First-principles data

formula	space group	case	method	volume [Å^3/atom]	experiment
rhombohedral Mg2MnGeO6	R3	-	r²SCAN+U	9.7	-
rhombohedral MgSi2C2	R-3m	-	r²SCAN	11.2	-
orthorhombic Bi3Ni2CoO8	Pmc21	-	HSE06	13.3	-
UTe15O48	R-3	-	r²SCANh	11.6	-
orthorhombic CsCuS	Pnma	-	r²SCAN+rVV10	26.9	-
orthorhombic phosphorus pentoxide	Fdd2	-	r²SCAN	12.7	volume = 12.45 Å³/atom (diffraction)
antifluorite rubidium selenide	Fm-3m	-	r²SCAN	43.5	volume = 42.97 Å³/atom (diffraction)
HfV6O17	C2	-	HSE06	16.2	-
monoclinic SbP8	C2/m	-	r²SCAN+rVV10	21.4	-
rhombohedral Na4Sn2Ge3O12	R-3c	-	r²SCAN	13.3	-
hexagonal Sr3SnO	P63/mmc	-	HSE06	28.0	-
trigonal Ir3Si2	P-3m1	spin-restricted	r²SCAN	14.1	-
trigonal NaSrCaNF2	P3m1	-	r²SCAN	15.6	-
tetragonal Tl2CdGeTe4	I-42m	-	r²SCAN+rVV10	31.8	volume = 31.08 Å³/atom (175 K, diffraction)
triclinic BiMn3(IO3)(SeO3)7	P1	-	HSE06	15.7	-
rhombohedral Mn2GaB2	R-3m	-	BEEF-vdW	10.3	-
orthorhombic Ni8O7	Pmmm	-	r²SCAN	9.3	-
tetragonal Ta4Nb2RhSe2	I4/mmm	-	rev-vdW-DF2	18.2	-
KTaSe3	Pnma	-	r²SCAN	26.8	-
orthorhombic Ga12Sn5SiO30	Amm2	-	r²SCANh	11.6	-
tetragonal CaAu4ZnIn	I-4m2	-	MS2	18.9	-
orthorhombic KLaHf2S6	Pmc21	-	r²SCAN+rVV10	23.1	-
half-Heusler TaIrSn	-	-	r²SCAN+rVV10	19.6	-
tetragonal MgW2O6	P42/mnm	-	r²SCAN+rVV10	10.8	-
Gd2IrTe	P21/m	-	r²SCAN+rVV10	25.9	-
trigonal Ti2Ge2F15	P3	-	r²SCAN+U+rVV10	17.9	-
orthorhombic Ti2W3N5	Amm2	-	r²SCAN	9.9	-
tetragonal Mn4Ir5Pd3	P4mm	-	r²SCAN	14.3	-
monoclinic CsCu2TaS4	C2/m	-	HSE06	23.2	-
cubic MgCu4In	F-43m	-	r²SCAN	14.2	-
cubic Mg9Ni7Sn8	F-43m	-	r²SCAN	19.4	-
YMoSbO6	P-421m	-	r²SCAN+U+rVV10	14.2	-